Computed values

* tetragonal SrSnO₃, biaxially strained by -1.5% in the (100) plane: GGA-PBEsol CBM effective mass 0.30 m₀
* YBiTe₃ (R3m), biaxially strained by +0.8% in the (0001) plane: MACE-MPA-0+D3(BJ) (machine-learned potential) mean atomic volume 34 A^3/atom
* Ni₄AuCuSn₂ (R3̄m), biaxially strained by +4.5% in the (0001) plane: PET-OMat-S (machine-learned potential) mean atomic volume 15 A^3/atom
* CuI (P3m1): PBE+D3(BJ) crystallographic density D_x 6.138 g/cm3, average nearest-neighbor distance ⟨d_NN⟩ 2.606 angstrom, lattice parameter a 4.091 angstrom, unit cell dimension c 21.33 angstrom, shortest Cu nearest-neighbor distance 2.604 angstrom; vs expt.: CuI (F-43m): density 5.62 g/cm³ (288 to 298 K)
* trigonal Te (P3221): PET-MAD-S 1.6+D3(BJ) (machine-learned potential) mean atomic volume 35 A^3/atom; vs expt.: volume 33.99 Å³/atom (diffraction)
* cubic CsGeCl3 (Pm-3m): MS2 c44 8.73 GPa, ν_H 0.284, longitudinal sound velocity v_l (polycrystalline) 3.385 km/s, polycrystalline shear wave velocity 1.858 km/s, elastic Debye temperature θ_D 200.3 K
* simple cubic Sb, under an applied pressure of 4 GPa: GGA-PBEsol average Fermi velocity 16.55 10⁵ m/s
* ReSTe (R3m): PBE+D3(BJ) ΔE_f -0.1 eV/atom
* Au₄CuAgSn₆ (P3m1): GGA-PBEsol mean density of states in a window of roughly ±0.4 eV centred on E_F 0.339 states/eV per atom
* HfMoN₂ (P6̄m2), ε_[11̄00] = +0.8%, uniaxial: DFT-LDA mean density of states in a window of roughly ±0.2 eV centred on E_F 0.431 states/eV per atom
* Mg₂HgZn₃Te₆ (P3m1): HSE06@PBE computed band gap 1.3 eV
* BaAl₂ZrO₆ (P4/mmm): vdW-DF-C09 computed band gap 1.6 eV
* H₁₂CuSnN₂O₆ (P1̄), biaxially strained by -1.5% in the (100) plane: r²SCAN+D3(BJ) mean atomic volume 7 A^3/atom; vs expt.: unstrained H12CuSnN2O6 (P-1): volume 7.88 Å³/atom (diffraction)
* alpha-NaS: GGA-PBEsol mean atomic volume 22 A^3/atom; vs expt.: NaS (R-3m): volume 26.23 Å³/atom (diffraction)
* ScB₇N₈ (Cm), ε_[010] = +1%, uniaxial: PBE+D3(BJ) maximum first-shell bond length around boron 1.663 angstrom, mean strain normal to the load axis -0.185 %
* wurtzite AlSb (P6₃mc), biaxially strained by +1.5% in the (0001) plane: GGA-PBEsol (remark: doubtful) average high-frequency dielectric constant 11.96, directionally averaged long-wavelength refractive index 3.458; vs expt.: unstrained AlSb (zincblende, F-43m): electronic permittivity 10.24 (from refractive index), refractive index 3.4 (at 785 nm)
* Ti₂Si₃C₃Sn₂ (P3m1): GGA-PBE mean density of states in a window of roughly ±0.2 eV centred on E_F 0.539 states/eV per atom, spin polarization near the Fermi level 14.49 %, largest on-site spin moment 0.310 μ_B
* skutterudite LaRu₄P₁₂: GGA-PBE mean atomic volume 16 A^3/atom
* Hf₃Nb₃C₄ (P3m1): MACE-MPA-0 (machine-learned potential) ΔE_f -0.6 eV/atom
* TiNbB₂ (P4/mmm): GGA-PBEsol mean density of states in a window of roughly ±0.2 eV centred on E_F 0.358 states/eV per atom, average Fermi velocity 6.628 10⁵ m/s
* NbV₃S₈ (C2/m): r²SCAN mean density of states in a window of roughly ±0.4 eV centred on E_F 0.399 states/eV per atom, spin polarization near the Fermi level 84.81 %, largest on-site spin moment 1.468 μ_B
* Li₂ClBr (R3̄m): HSE06@PBE computed min. direct gap 6.120 eV
* Rb₂SeBr₆ (Fm3̄m): PET-OMAD-S (machine-learned potential) longitudinal sound velocity v_l (polycrystalline) 2.281 km/s, polycrystalline shear wave velocity 1.287 km/s, elastic Debye temperature θ_D 134.4 K
* Hf3Nb3Al2C4 (P-3m1), +0.75% uniaxial strain along [0001]: PET-MAD-S 1.6 (machine-learned potential) mean atomic volume 14 A^3/atom